Simulation summary

At the HSEsol level, scheelite-type CaMoO4 (I41/a, no. 88) (remark: without LO-TO splitting) shows a highest zone-center phonon frequency of 937 cm-1. When it is measured, the highest zone-centre phonon is 877 cm⁻¹ (Raman spectroscopy).
According to BEEF-vdW, α-Li2IrO3 (remark: without LO-TO splitting) has a highest zone-center phonon frequency of 575 cm-1. Experiment gives it a highest zone-centre phonon of 640 cm⁻¹ (powder, micro-Raman).
At the r2SCAN0 level, HgCl (I4/mmm, no. 139) (remark: without LO-TO splitting) shows a highest zone-center phonon frequency of 282 cm-1. Experiment gives it a highest zone-centre phonon of 270 cm⁻¹ (A1g symmetric Hg-Cl stretch, Raman).
At the AM05 level, tetragonal ErPO4 (remark: without LO-TO splitting) shows a highest zone-center phonon frequency of 1047 cm-1. In the lab, ErPO4 (I41/amd) shows a highest zone-centre phonon of 1060 cm⁻¹ (single crystal, 295 K, polarised Raman scattering).
At the r2SCANh level, delafossite CuInO2 (R-3m, no. 166) (remark: without LO-TO splitting) shows a highest zone-center phonon frequency of 685 cm-1. As measured, it has a highest zone-centre phonon of 678 cm⁻¹ (3-layer polytype, powder, Raman).
At the revPBE+D3 level, scheelite-type SrMoO4 (I41/a, no. 88) (remark: without LO-TO splitting) shows a highest zone-center phonon frequency of 878 cm-1. In the lab, SrMoO4 (I41/a) shows a highest zone-centre phonon of 888 cm⁻¹ (spontaneous Raman).
According to r2SCANh, CdCl2 (R-3m, no. 166) (remark: without LO-TO splitting) has a highest zone-center phonon frequency of 224 cm-1.
According to PBE+D3, cubic SiP2O7 (Pa-3, no. 205) (remark: without LO-TO splitting) has a highest zone-center phonon frequency of 1319 cm-1. Experiment gives it a highest zone-centre phonon of 1234 cm⁻¹ (cubic, polycrystal, Ag mode, Raman spectroscopy).
According to revPBE, MgFe2O4 (Imma) (remark: without LO-TO splitting) has a highest zone-center phonon frequency of 592 cm-1.
At the r2SCAN, harmonic level, corundum-type Mg4Ta2O9 (P-3c1) (remark: without LO-TO splitting) shows a highest zone-center phonon frequency of 818 cm-1. Experiment gives it a highest zone-centre phonon of 823 cm⁻¹ (powder, 84 K, Raman scattering).
At the r2SCANh level, delafossite CuFeO2 (R-3m, no. 166) (remark: without LO-TO splitting) shows a highest zone-center phonon frequency of 698 cm-1. As measured, it has a highest zone-centre phonon of 692 cm⁻¹ (delafossite 3R rhombohedral, single crystal, 300 K, polarized micro-Raman).
According to revPBE, YbPO4 (I41/amd, no. 141) (remark: without LO-TO splitting) has a highest zone-center phonon frequency of 985 cm-1. In experiments on it, the highest zone-centre phonon is 1065 cm⁻¹ (295 K, micro-Raman).
At the HSE06 level, ferroelectric NaNO2 (remark: without LO-TO splitting) shows a highest zone-center phonon frequency of 1428 cm-1. As measured, it has a highest zone-centre phonon of 1320 cm⁻¹ (ferroelectric, 298 K, nu1 internal mode, A1; only TO frequencies listed).
At the PET-OMat, harmonic, on a structure that the potential relaxed and DFT didn't level, cubic SrF2 (Fm-3m, no. 225) (remark: without LO-TO splitting) shows a highest zone-center phonon frequency of 271 cm-1. In the lab, it shows a highest zone-centre phonon of 383 cm⁻¹ (fluorite, 300 K).
At the BLYP level, rock-salt NaI (remark: without LO-TO splitting) shows a highest zone-center phonon frequency of 82 cm-1. Experiment gives NaI (Fm-3m) a highest zone-centre phonon of 115 cm⁻¹ (film, far-infrared transmission).
At the optB88-vdW level, monoclinic CuO (C2/c) (remark: without LO-TO splitting) shows a highest zone-center phonon frequency of 521 cm-1. As measured, it has a highest zone-centre phonon of 625 cm⁻¹ (monoclinic (tenorite), powder, 300 K, Raman spectroscopy).